DFT results

compound & space group & system & theory & remark & calculated E_gap [eV] & observed \\
\hline
boron nitride & P6_3/mmc, No. 194 & +2.4% (0001) biaxial strain & DFT (PBEsol) & - & 3.3 & unstrained BN (hexagonal (hBN), P63/mmc): optical gap 5.9 eV (electron energy loss spectroscopy) \\
MoAg & Cmmm, No. 65 & +1.2% (010) biaxial strain & LAK & - & 0.0 & - \\
TaS2 & - & sheet, +1.6% biaxial strain in its plane & DFT (PBE) & - & 0.0 & - \\
Pb3Zr2S7 & I4/mmm, No. 139 & - & r2SCANh & - & 1.2 & - \\
Ga4TeSe2S & P3m1, No. 156 & ordered P3m1 structure with 25% unlike-atom pairs & PBE0@PBE & - & 1.9 & - \\
Cu2InGaO4 & P2/m, No. 10 & - & DFT (PBEsol) & - & 0.5 & - \\
indium(II) selenide & I4/mcm, No. 140 & uniaxial strain ε = -3% along [001] & r2SCAN meta-GGA & doubtful: the gap is so narrow that the bands may be crossed or inverted & 0.1 & unstrained InSe (phase not stated): band gap 1.26 eV (direct) \\
cubic BaSnO3 & Pm-3m & - & HSE06@PBE & - & 2.0 & band gap 2.99 eV (cubic perovskite, single crystal, 298 K, indirect, melt-grown, undoped, optical absorption) \\
HfTiSi2C4 & P3m1, No. 156 & -3% (0001) biaxial strain & r2SCAN meta-GGA & - & 1.1 & - \\
Ga8TeSe7 & P3m1 & - & r2SCAN+rVV10 & - & 0.9 & - \\
B4N3P & Pmm2, No. 25 & - & PBE+D4 & - & 0.5 & - \\
PbPS3 & - & sheet, on the lattice of SnPS3 & HSE06@PBE & - & 2.9 & - \\